- Nb6SiC2N3 in Amm2, +0.8% uniaxial strain along [001]: r2SCAN average volume per atom 12.2 Å³/atom
- B33 CuZr: MEAM (force field) (remark: doubtful: it relaxed to a cell whose proportions differ from the given one's by over 8%) average volume per atom 17.6 Å³/atom
- Ge<sub>7</sub>Si in P3m1, trigonal, ε<sub>biax</sub> = +1% in the (0001) plane: PBE length of lattice vector a 4.084 Å, unit-cell parameter c 13.21 Å, mass density 4.669 g/cc, ⟨d<sub>NN</sub>⟩ 2.477 Å, d<sub>min</sub>(Ge–first shell) 2.427 Å, maximum distance from Ge to its first-shell neighbors 2.518 Å
- cubic PbTiO3 in Pm-3m: PBE computed E<sub>g</sub> (direct) 1.691 eV
- MnP-type AsFe, ε<sub>biax</sub> = -1.5% in the (100) plane: LAK computed band-gap energy 0.00 eV; vs measured: unstrained AsFe (Pnma): band gap 0 eV (metallic, no gap)
- CoPtPdNi in P4mm: PBE c-axis unscreened plasma energy 5.363 eV, ρ<sub>0λ</sub> averaged over transport directions 6.543 10⁻¹⁶ Ω m², (ρλ)_ab 5.610 10⁻¹⁶ Ω m², ρλ product along [001] 9.806 10⁻¹⁶ Ω m²
- AlBiO<sub>6</sub>Sr<sub>2</sub> in Fm-3m, cubic, pressurized to 3 GPa: r²SCAN+D3(BJ) (remark: doubtful) hole eff. mass (directional harmonic avg.) 0.986 m_e
- cubic perovskite CoLaO<sub>3</sub>, pressurized to 3 GPa: PBEsol average volume per atom 10.6 Å³/atom; vs measured: CoLaO3 (Pm-3m) at ambient pressure: volume 11.15 Å³/atom (diffraction)
- O<sub>4</sub>TiZr in R-3m, rhombohedral, pressurized to 20 GPa: r2SCAN (remark: doubtful) conduction-band effective mass 1.71 m_e
- D023 TiAl3 in I4/mmm: r2SCAN heat of formation -0.45 eV atom⁻¹; vs measured: TiAl3 (γ, I4/mmm): formation enthalpy -142.3 kJ/mol, or -0.3687 eV/atom
- SnGeO4 in Cmmm: rigid-ion Morse (force field) average volume per atom 10.6 Å³/atom
- CsGaTe<sub>2</sub> in C2/c, monoclinic, ε<sub>biax</sub> = -2% in the (010) plane: PBE+D3(BJ) (remark: doubtful) hole eff. mass (directional harmonic avg.) 0.784 m_e
- AgAsCl<sub>6</sub>CsRb in F-43m, cubic: TPSS hole eff. mass (directional harmonic avg.) 0.419 m_e
- hexagonal diamond Si, +2.4% uniaxial strain parallel to [1-100]: modified Tersoff (force field) (remark: without LO-TO splitting) highest optical phonon frequency at Γ 618 1/cm; vs measured: unstrained Si (4-layer polytype, P63/mmc): highest zone-centre phonon 516 cm⁻¹ (powder, Raman at room temperature)
- Pt: TPSS electronic DOS in a window of about ±0.2 eV centered on the Fermi energy 1.809 states/eV per atom, average electron speed at the Fermi level 4.232 10⁵ m/s, polycrystalline shear modulus in the Voigt-Reuss-Hill approximation 59.89 GPa, polycrystalline Young's modulus (Hill) 167.4 GPa, second-order elastic constant C<sub>11</sub> 332.4 GPa, second-order elastic constant C<sub>12</sub> 242.5 GPa; vs measured: shear modulus 61 GPa (polycrystal, 291 K, pure, cast), Young's modulus 172 GPa (293 K), C11 346.7 GPa (cubic, single crystal), C12 250.7 GPa (single crystal, 300 K)
- GeO<sub>6</sub>SnZn<sub>2</sub> in R3, rhombohedral: PBE K<sub>0</sub> 179 GPa
- hexagonal O<sub>3</sub>W in P6/mmm, hexagonal: PET-OMAD-S (machine-learned potential) average volume per atom 15.1 Å³/atom; vs measured: volume 14.99 Å³/atom (diffraction)
- anatase TiO2 in I41/amd, +2% biaxial strain in the (001) plane: r²SCAN+D3(BJ) low-frequency dielectric constant 77.5; vs measured: unstrained TiO2 (anatase, I41/amd): static permittivity 31 (average over directions)
- WMoP2Br2 in P-6m2, at 1 GPa: rev-vdW-DF2 average volume per atom 18.4 Å³/atom
- SSe<sub>2</sub>Sr<sub>3</sub> in P-6m2, hexagonal: PBE K<sub>0</sub> 43 GPa
- Ge<sub>2</sub>N<sub>2</sub>O in Cmc2<sub>1</sub>, orthorhombic: PBEsol mass density 4.539 g/cc, ⟨d<sub>NN</sub>⟩ 1.790 Å, length of lattice vector a 9.344 Å, length of lattice vector b 5.783 Å, unit-cell parameter c 5.126 Å, average distance from the Ge site to its 4 nearest neighbors 1.816 Å; vs measured: a = 9.312, b = 5.755, c = 5.105 Å (diffraction, on the paper's own axes)
- GeNi in P6/mmm, hexagonal: PET-OMat-S (machine-learned potential) average volume per atom 14.4 Å³/atom; vs measured: GeNi (Pnma): volume 13.40 Å³/atom (diffraction)
- CoPd<sub>2</sub>RuSi<sub>8</sub> in P4mm, tetragonal, (001) biaxial strain, ε<sub>∥</sub> = +3%, ε<sub>⊥</sub> = 0: PBEsol ⟨d<sub>NN</sub>⟩ 2.432 Å, d<sub>min</sub>(Si–first shell) 2.329 Å, maximum distance from Si to its first-shell neighbors 2.924 Å
- CaCdO<sub>2</sub> in P4/mmm, tetragonal: PBE average volume per atom 14.0 Å³/atom
- Se<sub>2</sub>Zr in P4<sub>2</sub>/nmc, tetragonal: HSE06@PBE computed E<sub>g</sub> (direct) 1.505 eV; vs measured: Se2Zr (P-3m1): smallest direct gap 1.61 eV
- Al<sub>3</sub>InSb<sub>4</sub> in Pm, monoclinic: PBE average distance from the Al site to its 4 nearest neighbors 2.710 Å
- AlSb: PBE0 computed E<sub>g</sub> (direct) 2.774 eV; vs measured: smallest direct gap 2.22 eV (zincblende)
- AlSi<sub>3</sub>Ti<sub>4</sub> in Pm, monoclinic: r2SCAN average volume per atom 15.3 Å³/atom
- Fe2VO5 in Cmcm: PBE+U heat of formation -1.96 eV atom⁻¹
- Sn3GeO8 in Cmmm, +1% uniaxial strain along [010]: PBEsol maximum distance from Sn to its first-shell neighbors 2.097 Å, mean ε<sub>trans</sub> -0.099 %
- GeSSe, 2D form, under an in-plane biaxial strain of +0.8%: RPBE+D3 strain energy 1.431 meV/atom, avg. in-plane σ<sub>2D</sub> (tension > 0) 0.793 N/m
- Al<sub>5</sub>AsP<sub>4</sub> in I-4, tetragonal, ε<sub>biax</sub> = -1% in the (001) plane: PET-OMAD-S (machine-learned potential) average volume per atom 20.7 Å³/atom